tetragonal In2ZnPt9 (P4/mmm, No. 123), neutral In_{Pt} (site 3 of 4), 24-atom cell by OFR2 => density of states within about 0.4 eV of the Fermi level 0.592 states/eV per atom
orthorhombic BaTeI (Immm, No. 71), (010) surface plane, 16.2 Å film by r²SCAN+D4+SOC (remark: doubtful: it includes the strain energy of another functional's geometry) => surface energy 0.2 J/m2
Nb6Zr2VCr3 (Cmmm) by MACE-MPA-0 (machine-learned potential) => bulk modulus 153 GPa
rhombohedral Co6V7 (R-3m, No. 166), (10-11) surface plane, 4.0 Å film by vdW-DF2 (remark: doubtful: it includes the strain energy of another functional's geometry) => surface energy 2.5 J/m2
trigonal cadmium iodide (P-3m1, No. 164), atomically thin sheet, 1 layer by r²SCAN+D3(BJ) => computed smallest direct gap 3.139 eV; vs measured: CdI2 (P63mc): smallest direct gap 3.8 eV (at an unstated temperature, by optical reflectivity, on a single crystal)
tetragonal La2MgSiO6 (I4/m, No. 87), (100) surface plane, 8.0 Å film by HSE06 => surface energy 1.1 J/m2
monoclinic WTa2Zr2C5 (C2/m, No. 12), O_{C} (next to 3 Ta and 3 Zr), 1 in 15 by r²SCAN+D3(BJ) => substitution energy -3.3 eV
tetragonal In6KCs3 (I-4m2, No. 119) by PBEsol => bulk modulus 18 GPa